Calculated properties

Calculations on Zr3S2Se4 [#164] with HSE06 yield a computed lowest direct bandgap of 1.591 eV.

With HSEsol, we obtain for Cs4TiSnCl12 [#123] a computed band gap E_g of 3.68 eV.

Calculations on Ga5AlAs3Sb3 [#146] with PET-OMat-S (machine-learned potential) yield a lowest optical phonon frequency at Γ (imaginary shown as negative) of 46.19 cm-1.

With WC, we obtain for CuAlTi2O6 [#146] (remark: doubtful: it includes the strain energy of another functional's geometry) a ΔH_f of -2.73 eV/atom.

Calculations on TiV2NbO8 [#35] (+4.5% [001]/[100] shear strain) with PBE yield a magnetic moment per atom of 0.25 μB per atom.

With PBEsol, we obtain for ordered In0.5Ga0.5N [#156] a V/N of 13.4 Å³ per atom.

Calculations on Sr2PtWO6 [I4/m] with MACE-MPA-0 (machine-learned potential) yield a V/N of 14.2 Å³ per atom.

With MACE-MPA-0 (machine-learned potential), we obtain for La2RuAlO6 [#225] a V/N of 11.9 Å³ per atom.

With PBEsol, we obtain for Fe4PtNi3 [#65] a density of electronic states g(E) within roughly 0.2 eV on either side of the Fermi level of 0.643 states/eV per atom, a spin polarization P close to the Fermi level of -47.06 % and a maximum local spin moment of 2.691 μ_B.

Calculations on GaAl2As3 [P3m1] (+1% biaxial strain in the (0001) plane) with r2SCAN yield a computed band gap E_g of 1.40 eV.

Calculations on TlLi3H8N4 [#82] with WC (remark: doubtful: it includes the strain energy of another functional's geometry) yield a ΔH_f of -0.38 eV/atom.

Calculations on Bi2RuFeO6 [R3] (-3.6% biaxial strain in the (0001) plane) with PBEsol yield a cell parameter a of 5.416 Å, a lattice constant c of 14.23 Å, a crystal density of 9.247 g/cm3, a nearest-neighbor distance averaged over all atoms of 2.046 Å, a minimum first-shell coordination distance d_min of Bi of 2.327 Å and a d_max from Bi to its first coordination shell of 2.393 Å.

Calculations on InGaSe3 [P63/mmc] with PET-MAD-S 1.6+D3(BJ) (machine-learned potential) (remark: without LO-TO splitting) yield a maximum zone-center phonon frequency (no LO-TO splitting) of 271 cm-1.

Calculations on Pt4GeSi3 [Pm] (-3.6% biaxial strain in the (100) plane) with r2SCAN yield a d_max from Pt to its first coordination shell of 3.178 Å and an out-of-plane strain normal to (100) of 4.525 %.

With HSE06@PBE, we obtain for an isolated sheet of ordered Cd0.5Hg0.5Br2 (uniaxially strained in-plane by +3.2%, normal to a shortest lattice vector) a computed lowest direct bandgap of 3.182 eV.

With PET-MAD-S 1.6 (machine-learned potential), we obtain for TaNbRu2 [I4/mmm] (at 5 GPa) (remark: doubtful: it relaxed to a cell whose proportions differ from the given one's by over 8%) a V/N of 15.4 Å³ per atom.

With GFN1-xTB (tight binding), we obtain for an isolated sheet of NbS2 (lattice parameters set to MoS2 values) (remark: doubtful) a density of electronic states g(E) within roughly 0.4 eV on either side of the Fermi level of 0.993 states/eV per atom.

Calculations on ZnAl2S2Se2 [#35] with LDA (remark: without LO-TO splitting) yield a maximum zone-center phonon frequency (no LO-TO splitting) of 444 cm-1.

With PET-MAD-S 1.6 (machine-learned potential), we obtain for Cs2SnGeI6 [P4/mmm] a lowest optical phonon frequency at Γ (imaginary shown as negative) of -98.71 cm-1.

Calculations on AuCuSn2 [#164] with revPBE+D3(BJ) yield a V/N of 20.1 Å³ per atom.

When HfB2 (P6/mmm) is measured, the bulk modulus is 282 GPa (powder, radial X-ray diffraction under pressure). With PET-OMAD-S (machine-learned potential), we obtain for HfB2 [#191] (lattice parameters set to AlB2 values) a K_0 of 414 GPa.

Calculations on AgBiO2 [P4mm] (at 6 GPa) with PET-OMAD-S (machine-learned potential) yield a V/N of 13.9 Å³ per atom.

Calculations on MnTe2 [#205] with PBE yield a magnetic moment per atom of 1.05 μB per atom.

With MACE-MPA-0 (machine-learned potential), we obtain for GaAl2P3 [#8] a V/N of 20.9 Å³ per atom.